Computed values

- perovskite cesium calcium fluoride: DFT (LDA) volume 17 Å³/atom
- AlB2-type zirconium diboride, under 10 GPa pressure: RPBE volume 10 Å³/atom; vs measured: ZrB2 (P6/mmm) at ambient pressure: volume 10.18 Å³/atom (diffraction)
- rock-salt LuS [Fm-3m]: DFT-r2SCAN elastic constant C44 25.37 GPa, Drude plasma energy (mean over directions) 7.370 eV, resistivity times mean free path, ρλ (mean over directions) 9.400 10⁻¹⁶ Ω m², Poisson's ratio (Hill average) 0.299, longitudinal speed of sound in a polycrystal 4.492 km/s, transverse speed of sound in a polycrystal 2.403 km/s
- tin tungstate (SnWO4) [I4_1md]: DFT-PBE energy of formation -1.7 eV/atom; vs measured: SnWO4 (phase not stated): formation enthalpy -1163 kJ/mol (298 K)
- delta′-niobium nitride [P6_3/mmc], +2% (0001) biaxial strain, out-of-plane dimension fixed: PET-MAD-S 1.6 (machine-learned potential) energy relative to the unstrained cell 17.15 meV/atom, mean in-plane stress, positive in tension 12.46 GPa
- zinc-blende GaAs [F-43m]: PBEsol on HSE06 bands + spin-orbit coupling electron mobility at 300 K (mean over directions) 9134 cm²/(V s), hole mobility at 300 K (mean over directions) 400.5 cm²/(V s); vs measured: electron mobility 8800 cm²/(V s) (cubic), hole mobility 400 cm²/(V s) (zincblende, 300 K, pure)
- Al1 B1 N2 [R3m]: DFT-PBEsol shear modulus (Hill average) 141.3 GPa, Young's modulus (Hill average) 357.4 GPa, elastic constant C11 432.9 GPa, elastic constant C12 174.3 GPa, elastic constant C13 100.8 GPa
- NbMoHfC [P-6m2]: SevenNet-0 (machine-learned potential) bulk modulus 164 GPa
- rock-salt scandium monosulfide [Fm-3m], uniaxial strain ε = +0.75% along [110]: DFT-r2SCAN electron-phonon coupling constant λ 0.933, electrons' mean free path at 300 K 2.545 nm; vs measured: unstrained ScS (rocksalt, Fm-3m): electron–phonon coupling constant 0.61 (ceramic, by McMillan's formula, specific heat with McMillan formula)
- Cu1 In1 Ni1 [I4mm]: DFT-PBEsol density 9.481 g/cm³, mean distance to the nearest neighbour 2.569 Å, lattice constant a 3.128 Å, lattice constant c 8.485 Å, mean distance from the In site to its 14 nearest neighbours 2.816 Å
- As1 Ga2 P1 [R-3m], with the lattice vectors of Al2PAs: PET-OMat-S (machine-learned potential) bulk modulus 101 GPa
- lithium arsenide (Li3As) [P6_3/mmc], uniaxial strain ε = +2% along [0001]: PBEsol+D3(BJ) energy relative to the unstrained cell 1.583 meV/atom, uniaxial stress, positive in tension 2.063 GPa